Simulation summary

We ran DFT (PBE) on trigonal MgZnO2 [P3m1] and found that its reciprocal of the direction-averaged inverse hole effective mass is 0.846 mₑ.
When 6H-SiC (initial symmetry P63mc, configuration 2) is calculated with PBE+D3(BJ) (remark: doubtful: it includes the strain energy of another functional's geometry), the heat of formation is -0.30 eV/atom. Experimentally, it has a formation enthalpy of -65.2 kJ/mol, or -0.338 eV/atom (6H, 298 K).
We ran SevenNet-0 (machine-learned potential) on tetragonal Re2OsB2 [P4/mbm] (remark: without LO-TO splitting) and found that its highest-frequency Γ mode without LO–TO splitting is 579 cm^-1.
We ran r2SCAN+D3(BJ) on BaO [P4/nmm] (remark: doubtful) and found that its reciprocal of the direction-averaged inverse hole effective mass is 1.596 mₑ.
When trigonal Ge5Si3 [P3m1] is calculated with PET-OMAD-S (machine-learned potential), the V/N is 21.6 Å³/atom.
We ran DFT (PBE) on monoclinic Na4B2O5 [C2/c] ((100)-plane biaxial strain: +2%) (remark: without LO-TO splitting) and found that its highest-frequency Γ mode without LO–TO splitting is 1322 cm^-1.
We ran DFT (PBEsol) on trigonal AuPdSn2 [P-3m1] (same cell size and shape as AuInSn2) and found that its DOS within ~0.2 eV of EF is 0.464 states/eV per atom and its mean Fermi velocity ⟨vF⟩ is 7.943 10⁵ m/s.
When 3R-CuInO2 ((10-10)-plane biaxial strain: +0.8%) is calculated with DFT (PBE), the strain component in the direction normal to (10-10) is -0.782 %.
We ran DFT (r2SCAN) on hexagonal Pd6GeSi2 [P-6] (uniaxial [0001] strain of +1%) and found that its V/N is 14.5 Å³/atom.
When delafossite AgAlO2 [R-3m] is calculated with DFT (PBEsol) (remark: without LO-TO splitting), the highest-frequency Γ mode without LO–TO splitting is 695 cm^-1. In the lab, AgAlO2 (R-3m) shows a highest zone-centre phonon of 711 cm⁻¹ (3-layer polytype, powder, Raman).
We ran PBE0@PBE on Sr2ZrSnO6 [Fm-3m] and found that its computed band-gap energy is 6.64 eV.
When cubic AgCuPdIn [F-43m] is calculated with r2SCAN+rVV10 (remark: without LO-TO splitting), the highest-frequency Γ mode without LO–TO splitting is 177 cm^-1.
We ran DFT (PBEsol) on tetragonal Ca2TiSnO6 [P4/mmm] and found that its V/N is 12.2 Å³/atom.
We ran revPBE+D3(BJ) on tetragonal CaTl2Si2 [P4mm] (remark: doubtful) and found that its DOS within ~0.2 eV of EF is 0.251 states/eV per atom.
When orthorhombic Pb2SnHgTe4 [Imm2] is calculated with DFT (PBEsol) (remark: doubtful), the DOS within ~0.4 eV of EF is 0.256 states/eV per atom.
We ran DFT-LDA on rhombohedral Li2TaOsO6 [R3] ((0001)-plane biaxial strain: +1.2%) and found that its DOS within ~0.2 eV of EF is 0.535 states/eV per atom, its spin polarisation near the Fermi level is 31.63 % and its maximum local spin moment is 0.957 μ_B.